Crystal, Symmetry, Theory, Atomic volume [A^3/atom], lab value
Sc3BC3, "P4/mmm, no. 123", DFT (PBEsol), 12.0, -
LiAlSe2 (lithium aluminum diselenide), "I-42d, no. 122", WC, 23.1, -
MoAl3, P4/mmm, hybrid DFT (HSE06), 15.6, MoAl3 (Cm): volume = 15.11 Å³/atom (diffraction)
CsSnH2Br, Cm, DFT (r2SCAN), 30.0, -